Simulation summary

1. orthorhombic intermetallic Pt5Sn (No. 65): DFT-r2SCAN volume 16 Å³ per atom
2. hexagonal CrMoP2 (chromium molybdenum phosphide) (No. 187), (4,4) superlattice: DFT-PBEsol volume 13 Å³ per atom
3. tetragonal intermetallic MnFeAl4 (No. 123): DFT (LDA) density of states within about 0.4 eV of the Fermi level 0.585 states/eV per atom, spin polarisation near the Fermi level -37.08 %, largest spin moment on one atom 0.940 μB
4. hexagonal scandium monoantimonide (No. 194): LAK calculated band gap 0.0 eV
5. trigonal SnSeS (No. 156), (4,4) superlattice: PET-MAD-S 1.6+D3(BJ) (machine-learned potential) volume 24 Å³ per atom
6. orthorhombic intermetallic Nb2V2PdIn (No. 35), (2,2) superlattice: BEEF-vdW calculated band gap 0.0 eV
7. muriate of potash: AFQMC volume 30 Å³ per atom [expt.: volume 31.08 Å³/atom (298 K, diffraction)]
8. orthorhombic Ti3Sb (titanium antimonide) (No. 63): WC volume 17 Å³ per atom [expt.: Ti3Sb (Pm-3n): volume 17.76 Å³/atom (diffraction)]
9. trigonal NaCuMnTe2 (sodium copper manganese telluride) (No. 156): SevenNet-0 (machine-learned potential) elastic constant C44 6.38 GPa, Poisson's ratio (Hill average) 0.344, longitudinal speed of sound in a polycrystal 2.748 km/s, transverse speed of sound in a polycrystal 1.339 km/s, elastic Debye temperature 151.0 K
10. orthorhombic intermetallic Cr2Ru3Rh3Zn4 (No. 47), (1,1) superlattice: DFT-PBEsol volume 13 Å³ per atom
11. Ta2NbW3 (R-3m): PET-OMAD-S (machine-learned potential) volume 17 Å³ per atom
12. Sc2Pt2Pd2ZnCd (P-4m2), 2 + 2 superlattice: BEEF-vdW density of states within about 0.4 eV of the Fermi level 0.508 states/eV per atom
13. AgCu (R-3m): mBEEF calculated band gap 0.0 eV
14. Cd4S2SeTe (I-4): revTPSS (remark: doubtful: it includes the strain energy of another functional's geometry) formation energy -0.5 eV per atom
15. tetragonal intermetallic CaMgLa2Ga8 (No. 115), (1,1) superlattice: HSE12 volume 21 Å³ per atom
16. tetragonal intermetallic Y2ZnAl (No. 123): mBEEF (remark: doubtful: it includes the strain energy of another functional's geometry) formation energy -0.4 eV per atom
17. monoclinic intermetallic Ir3PtCoNi (No. 7), (2,2) superlattice: DFT-PBEsol formation energy 0.1 eV per atom
18. NiPdSi (P4/nmm): RPA@r²SCAN formation energy -0.6 eV per atom
19. monoclinic IrSnS (iridium tin sulfide) (No. 14): r²SCAN+SOC volume 19 Å³ per atom
20. orthorhombic HfCoB3 (hafnium cobalt boride) (No. 63): DFT-HSE06 density of states within about 0.4 eV of the Fermi level 0.124 states/eV per atom
21. rhombohedral intermetallic BaCa2Zn2In2 (No. 166): DFT-r2SCAN lattice constant a 4.835 Å, lattice constant c 30.93 Å, density 4.597 g/cm³, mean distance to the nearest neighbour 3.032 Å, mean distance from In to its 3 nearest neighbours 2.792 Å
22. rhombohedral intermetallic Sc4Os3Ru3Co2 (No. 166), (2,2) superlattice: DFT-PBEsol density of states within about 0.4 eV of the Fermi level 0.984 states/eV per atom, spin polarisation near the Fermi level -14.54 %, largest spin moment on one atom 0.563 μB
23. tetragonal intermetallic Ir2PtNi (No. 119): DFT-HSE06 formation energy 0.1 eV per atom
24. L12 PtCo3: r²SCAN-L calculated band gap 0.0 eV